Calculated properties

* scandium telluride (ScTe) in P63/mmc, #194, P = 1.5 GPa: HSE06 hybrid DFT calculated E_gap 0.00 eV
* PdSe2 in P21/c, -2% biaxial strain in the (001) plane: PBE0 calculated E_gap 1.39 eV [experiment: unstrained PdSe2 (layered pentagonal, Pbca): band gap = 0.49 eV (300 K, photoconductor spectral response)]
* MgHg2Zn2Se5 in I-4m2: HISS calculated E_gap 1.49 eV
* In3SbS2 in Immm, #71, P = 0.5 GPa: r2SCAN+SOC calculated E_gap 0.00 eV
* 1T-PdS2: HSE06+D3(BJ) calculated E_gap 0.00 eV [experiment: PdS2 (Pbca): band gap = 0.8 eV (powder, upper end of quoted experimental range 0.7-0.8 eV)]
* Hf-Pd-Cu compound HfPd2Cu in P4/mmm, #123: BEEF-vdW calculated E_gap 0.00 eV
* BeCdSi2P4 in I-4: CAM-B3LYP calculated E_gap 4.78 eV
* SnSe2 in R-3m: HSE06 hybrid DFT calculated E_gap 0.96 eV [experiment: SnSe2 (trigonal, P-3m1): band gap = 0.97 eV (indirect)]
* Al2SiS in I-42d, #122, under uniaxial strain of +2% in the [100] direction, other dimensions fixed: PBE0 calculated E_gap 2.44 eV
* barium cadmium antimonide (BaCd2Sb) in P4mm, #99, at the lattice parameters of BaIn2Sb: HISS calculated E_gap 0.00 eV
* Ti-Fe-Pt compound TiFePt2 in Fmmm, #69: HISS calculated E_gap 0.00 eV
* zinc-blende HgSe in F-43m, -2% biaxial strain in the (110) plane: HSE06 hybrid DFT calculated E_gap 0.00 eV [experiment: unstrained HgSe (F-43m): band gap = 0.0 eV (zero-gap material)]
* Sc2PBi in P63/mmc, +1.5% biaxial strain in the (11-20) plane, other dimensions held: DFT-LDA (remark: doubtful: it relaxed to a cell whose proportions differ from the given one's by over 8%) calculated E_gap 0.00 eV
* GaHg2AgSe3S in Cm, #8: evGW@r2SCAN calculated E_gap 0.48 eV
* 2H-SiC: HSE06 hybrid DFT calculated E_gap 3.24 eV [experiment: band gap = 3.3 eV (2H, 298 K, indirect, approximate)]
* ZrHfSiP in R3m, #160: HSE06 hybrid DFT calculated E_gap 0.00 eV